Calculated properties

Zn3S2Se [I-4m2], -0.5% biaxial strain in the (001) plane
functional: GLLB-SC
conduction-band effective mass: 0.17 m₀

AlGaN2 [P4/mmm], uniaxial strain ε = -0.5% along [110]
functional: PBEsol
lowest zone-center optical phonon frequency (negative if imaginary): 220.1 cm^-1
orientationally averaged electronic relative permittivity εr,∞: 6.482
measured: Al0.5Ga0.5N (alloy, P63mc): electronic permittivity = 4.4 (film, in the basal plane, infrared ellipsometry)